Calculated properties

NbNiGe [I4/mmm] | r²SCAN | atomic volume: 14 Å^3/atom
In5PAs3Sb [Imm2] | r2SCAN+D3(BJ)-ATM | atomic volume: 29 Å^3/atom
ZnV2O6 [Amm2] | LDA | atomic volume: 14 Å^3/atom; vs experiment: ZnV2O6 (C2): volume = 11.07 Å³/atom (diffraction)
AlCsC2S2O4 [P-1] | PBEsol | atomic volume: 17 Å^3/atom
Mo3NbTa [R3m] | r²SCAN | atomic volume: 17 Å^3/atom
TiMoS2Se2 [P-6m2] | r2SCAN+rVV10 | atomic volume: 20 Å^3/atom
BiCa4Se2I [I4/mmm] | HSE06 | atomic volume: 30 Å^3/atom
dolomite CaMgC2O6 [R-3] | PBEsol | atomic volume: 11 Å^3/atom; vs experiment: volume = 10.72 Å³/atom (diffraction)